Computed values

ZrS$_2$, two-dimensional crystal, +1.5% uniaxial strain along a shortest lattice vector by WC -> lowest optical phonon at the zone centre (negative if imaginary) 153.6 cm⁻¹
orthorhombic ZrNbAg$_2$ in Amm2, no. 38 by PET-OMat-S (machine-learned potential) (remark: without LO-TO splitting) -> top optical phonon 184 cm⁻¹
trigonal ordered Si$_{0.5}$Ge$_{0.5}$ in P3m1, no. 156, +0.75% biaxial strain in the (0001) plane by PET-OMAD-S (machine-learned potential) (remark: without LO-TO splitting) -> top optical phonon 458 cm⁻¹ [expt.: Si0.5Ge0.5 (diamond-type random alloy, Fd-3m): highest zone-centre phonon 490 cm⁻¹ (film, 300 K, Raman scattering)]
PbO, two-dimensional crystal, +2% biaxial strain in its plane by PBE -> ionization potential 4.42 eV
rhombohedral V$_3$MoO$_6$ in R3, no. 146, +2.4% biaxial strain in the (0001) plane, other dimensions held by r2SCAN -> mean in-plane stress, positive in tension 9.829 GPa
monoclinic Ru$_3$Ir$_2$Co in C2/m, no. 12, +0.5% biaxial strain in the (100) plane by LDA -> net moment 0.00 μB per atom
cubic Ag$_2$LiScF$_6$ in Fm-3m, no. 225, at 6 GPa by r2SCAN -> calculated smallest direct gap 3.192 eV
hexagonal ZnS by HSE06@PBE -> calculated smallest direct gap 3.215 eV [expt.: band gap 3.91 eV (2H, 2 K, gap at Gamma)]
TiRuO4 in P21/c, at 10 GPa by BLYP -> net moment 0.02 μB per atom
orthorhombic GeZrO$_4$ in Pmmn, no. 59 by HSE06@PBE -> calculated band gap 2.79 eV
Fe5Co3Ni2 in Cmmm by PBE -> lattice constant a 3.845 Å, lattice constant b 19.19 Å, lattice constant c 3.117 Å, density 8.281 g/cm³, mean distance to the nearest neighbour 2.457 Å
orthorhombic ordered Hg$_{0.25}$Zn$_{0.75}$Te in Amm2, no. 38, -3% uniaxial strain along [010], other dimensions held by PBEsol -> mean distance to the nearest neighbour 2.623 Å, shortest distance from Hg to its first shell of neighbours 2.749 Å, longest distance from Hg to its first shell of neighbours 2.751 Å
delta-HfN, -3% uniaxial strain along [001], other dimensions held by LDA -> density of states within about 0.2 eV of the Fermi level 0.292 states/eV per atom, mean Fermi velocity 11.09 10⁵ m/s
rhombohedral In$_5$N$_2$Sb$_3$ in R3m, no. 160 by PBE -> density of states within about 0.2 eV of the Fermi level 0.225 states/eV per atom
CuInSSe in Pmm2, -0.75% uniaxial strain along [100] by HSEsol -> calculated smallest direct gap 0.851 eV [expt.: unstrained CuInSSe (I-42d): band gap 1.25 eV (powder, diffuse reflectance)]
CSi9 in I-4 by r2SCAN -> volume 17.6 Å³ per atom